With MACE-MPA-0 (machine-learned potential), we obtain for WFe in No. 65 (ε_biax = -1.2% in the (001) plane) a total energy per atom referenced to zero strain of 5.715 meV/atom and an average in-plane normal stress (+ tensile, − compressive) of -5.739 GPa.

Calculations on PtNiCu₂ in No. 12 with DFT (PBEsol) yield an electronic density of states near the Fermi level (within about 0.2 eV) of 0.607 states/eV per atom, an average Fermi velocity of 4.571 10⁵ m/s, a direction-averaged Drude plasma frequency of 5.829 eV and a direction-averaged ρλ of 8.255 10⁻¹⁶ Ω m².

In experiments on SrTiO3 (cubic perovskite, Pm-3m), the highest zone-centre phonon is 546 cm⁻¹ (earlier experimental reports). Calculations on strontium titanium trioxide in No. 99 with r2SCAN+D3(BJ)-ATM (remark: without LO-TO splitting) yield a top zone-centre optical mode of 553 cm-1.

With DFT (PBEsol), we obtain for a two-dimensional structure of In₈Te₂Se₅S (uniaxial ΔL/L0 = -3% along the in-plane direction orthogonal to a shortest lattice vector) an in-plane lateral strain of 0.948 %.

With HSE06@PBE, we obtain for Rb3TaO8 in I-42m a theoretical Eg^dir of 5.739 eV.

Calculations on ZnRuP₂ in No. 160 with PET-MAD-S 1.6 (machine-learned potential) (remark: without LO-TO splitting) yield a top zone-centre optical mode of 428 cm-1.

In the lab, BiSBr (Pnma) shows a smallest direct gap of 2.25 eV (nanostructure, optical absorption). Calculations on demicheleite-(Br) (bismuth thiobromide) in No. 62 (uniaxially strained by +2.4% along [010]) with HSE06@PBE yield a theoretical Eg^dir of 2.722 eV.

In experiments on Mo2S3Se (alloy, P63/mmc), the optical gap is 1.79 eV (1 layer, photoluminescence). With GW (G0W0@PBE), we obtain for Mo2S3Se in P3m1 (+3.6% uniaxial strain along [1-100], other dimensions held) a theoretical band gap of 0.95 eV.